TaW2Al [Immm, no. 71]; HISS (remark: doubtful: it relaxed to a cell whose proportions differ from the given one's by over 8%); calculated band gap: 0.00 eV
Ruddlesden–Popper NaLaTiO4, (100) facet, 3.7 Å film; HSE12s; calculated band gap: 5.28 eV
MgTaRu2 [Fm-3m, no. 225], (110) facet, 8.8 Å film; r2SCAN; calculated band gap: 0.00 eV
CoNiZnGe [F-43m]; HSE12s; calculated band gap: 0.00 eV
Ag3CuAl3 [I4mm, no. 107]; HISS; calculated band gap: 0.00 eV
SnGeS3 [P2_1/c, no. 14]; r2SCAN+rVV10; calculated band gap: 1.63 eV [expt.: band gap = 2.23 eV]
WSi, (101)-oriented film, about 11 Å thick, with C for the outermost Si; r2SCAN; calculated band gap: 0.00 eV
Sr2Ag2In [C2/c, no. 15], (100) facet, 10.2 Å film; HSE06; calculated band gap: 0.00 eV
YNi2Ge, (10-10)-oriented film, about 10 Å thick (on the ordered crystal's own axes); r2SCAN; calculated band gap: 0.00 eV
CdHgS2 [Pna2_1, no. 33], (100) facet, 14.3 Å film; r2SCAN+D3(BJ)-ATM+SOC; calculated band gap: 1.12 eV
CoPdNi3 [Cm], (010) surface, 3.8 Å film; PBEsol+DMFT; calculated band gap: 0.00 eV
Sc2RuCo [Fm-3m], (110) surface, 6.6 Å film; HSE06; calculated band gap: 0.00 eV
silver nickelate, (001)-oriented film, about 7 Å thick (on the ordered crystal's own axes), with Na for the outermost Ag; HSE06; calculated band gap: 0.00 eV
Ca2MoO5 [C2, no. 5]; HSE06; calculated band gap: 4.55 eV
ZnInSn [F-43m, no. 216]; r2SCAN+rVV10; calculated band gap: 0.00 eV
NaAlSe2 [I4/mcm], (100) surface, 11.3 Å film; GW (G0W0 from r2SCAN); calculated band gap: 4.39 eV
Ta3Nb4Rh [P4/mmm, no. 123], (110) facet, 11.5 Å film; PBEsol; calculated band gap: 0.00 eV
ZnSbTe2Cl [C2/m, no. 12]; HSE06; calculated band gap: 1.29 eV
Hf2TeSe7 [Pm, no. 6]; HSE06; calculated band gap: 0.00 eV
plutonium(III) oxysulfide [P-3m1, no. 164], (10-11) facet, 8.8 Å film; PBEsol (remark: doubtful); calculated band gap: 0.00 eV
Hf3MoRu2 [P4/mmm, no. 123], (110) facet, 11.4 Å film; PBEsol; calculated band gap: 0.00 eV
K3BP2 [C2/c, no. 15]; HISS; calculated band gap: 2.60 eV
Sr3Ir2Ga4 [C2/m], (010) surface, 8.9 Å film; HSE06; calculated band gap: 0.00 eV
VPd [P4/nmm], (001) surface, 5.9 Å film; HSE06; calculated band gap: 0.00 eV